Calculated properties

Calculations on ZnPbGe4N2 (space group P-6m2, hexagonal) with optB88-vdW yield a V/N of 18.5 Å3/atom.
Calculations on Ti2PtSe6 (space group C2/m, monoclinic) (at 6 gigapascals) with HSE06+D3(BJ) yield a DOS near E_F (about ±0.2 eV) of 0.065 states/eV per atom.
Calculations on zinc-blende BeTe (+2.4% strain applied along the [110] axis) with PBEsol yield a V/N of 22.3 Å3/atom.
Calculations on Hf2VS2Se4 (space group Cm) (+2% biaxial strain in the (001) plane) with vdW-DF2 yield a net magnetization of 0.12 μB per atom.
With SOGGA, we obtain for InCrFBrCl (space group Pmm2, orthorhombic) (AFM, alternating (001) planes) a DOS near E_F (about ±0.2 eV) of 0.313 states/eV per atom and a maximum local spin moment of 3.626 μ_B.
With PBEsol, we obtain for CoZr4N5 (space group I4/m, tetragonal) (ferromagnetically ordered) a calculated band-gap energy of 0.00 eV.
Calculations on Cr4Al11 (space group P-1) (+1.2% uniaxial strain along [100]) with TM yield a DOS near E_F (about ±0.4 eV) of 0.469 states/eV per atom, a spin polarisation in the vicinity of the Fermi level of -32.53 % and a maximum local spin moment of 1.747 μ_B.
Calculations on C5H8BrIN2OTe (space group P-1) with HSE06+D3(BJ) (remark: doubtful) yield a direction-averaged hole mass m_h (harmonic mean) of 3.139 m_e.
In the lab, C4H5IN2O (P-1) shows a volume of 12.42 Å³/atom (296 K, diffraction). With HSE06+D3, we obtain for C4H5IN2O (space group P-1, triclinic) a V/N of 12.3 Å3/atom.
Calculations on KRhS2 (space group R3m, rhombohedral) with BEEF-vdW yield a ΔE_f of -0.80 eV per atom.
With PET-OMat-S (machine-learned potential), we obtain for TaNb3Ni8Cu4 (space group Fmm2, orthorhombic) (at 2.5 gigapascals) a V/N of 12.5 Å3/atom.
Experimentally, unstrained NiSi2 (Fm-3m) has a volume of 13.17 Å³/atom (diffraction). Calculations on NiSi2 (space group Fm-3m, cubic) (+1.5% isotropic strain within the (001) plane) with WC yield a V/N of 13.3 Å3/atom.
Calculations on Pb4H6Cl10Si4 (space group P-1, triclinic) with HSE06+D3 yield a calculated band-gap energy of 3.16 eV.
With PBEsol, we obtain for chalcopyrite MgGeAs2 a calculated band-gap energy of 0.68 eV.
Calculations on Ag3Au3In2 (space group C2, monoclinic) (+1% isotropic strain within the (001) plane) with r2SCAN (remark: doubtful) yield a DOS near E_F (about ±0.4 eV) of 0.311 states/eV per atom and a strain energy of 0.922 meV atom⁻¹.
Calculations on PtAu5 (space group C2/m) with PBEsol yield a ΔE_f of 0.02 eV per atom.
Calculations on Hf4GaS8 (space group F-43m, cubic) with r2SCAN yield a DOS near E_F (about ±0.4 eV) of 0.389 states/eV per atom.
Calculations on LaY3Hf4O14 (space group R-3m) (-1.5% biaxial strain in the (0001) plane) with PBEsol yield a V/N of 12.8 Å3/atom.
Calculations on Ca2BO3F (space group R-3c, rhombohedral) with optB88-vdW yield a calculated minimum vertical band gap of 3.391 eV.
With r2SCAN, we obtain for ZrScRu (space group Pmmm, orthorhombic) a V/N of 19.2 Å3/atom.
Calculations on Nb2RuAg3 (space group P63/mmc) with LDA yield a calculated band-gap energy of 0.00 eV.
Calculations on Te2Se (space group R3m) (+2.4% biaxial strain in the (0001) plane) with HSE06+D3 yield a calculated minimum vertical band gap of 0.967 eV.
With SCAN, we obtain for Sr4Sb2Se (space group I4/mmm, tetragonal) a direction-averaged hole mass m_h (harmonic mean) of 0.332 m_e.
With r2SCAN, we obtain for chalcopyrite CdSiP2 a conduction-band effective mass of 0.34 m_e.